First-principles data

DFT-PBE predicts that CsLaAl2Ge2 (space group Pmm2) (biaxially strained by +1.2% in the (001) plane) has a maximum distance from Al to its first-shell neighbors of 2.738 Å and a lattice strain perpendicular to the (001) planes of -0.762 %. WC gives delafossite cuprous aluminate (space group R-3m) (biaxially strained by -1.6% in the (0001) plane) an electron effective mass of 0.64 m_e. Experiment gives BiScO3 (C2) a volume of 13.73 Å³/atom (diffraction). rev-vdW-DF2 gives bismuth scandate (BiScO3) (space group P4mm) an atomic volume of 14.5 Å3/atom. As measured, NbN (hexagonal epsilon-NbN, P63/mmc) has a Poisson's ratio of 0.272 (ceramic, 300 K, ultrasonic interferometry) and a longitudinal speed of sound of 8.77 km/s (ceramic, 300 K, ultrasonic interferometry). DFT-PBE gives delta′-NbN (space group P63/mmc) (started as NiAs type) an elastic modulus C13 of 149.9 GPa, an elastic modulus C33 of 754.1 GPa, an elastic modulus C44 of 251.0 GPa, a relative energy vs. the P63/mmc polymorph of 132.7 meV/atom, a Hill-averaged Poisson ratio of 0.253 and a longitudinal sound speed in the polycrystalline material of 8.205 km/s. DFT-PBE predicts that ordered WGe0.5Si1.5 (space group Amm2) (biaxially strained by -1.5% in the (100) plane) has an atomic volume of 13.7 Å3/atom. hybrid DFT (HSE06) gives Cs2CdPbBr6 (space group Fm-3m) ((001) biaxial strain, ε∥ = +2%, ε⊥ = 0) a calculated smallest valence-to-conduction band gap at the same k-point of 3.458 eV. LDA+U gives Pb3Hf2TiO9 (space group Pm) an electron effective mass of 1.52 m_e. r²SCAN+D3(BJ) predicts that silicon dioxide (SiO2) (space group I4_1/amd) (remark: doubtful: it includes the strain energy of another functional's geometry) has a relative energy vs. the P41212 polymorph of 163.2 meV/atom.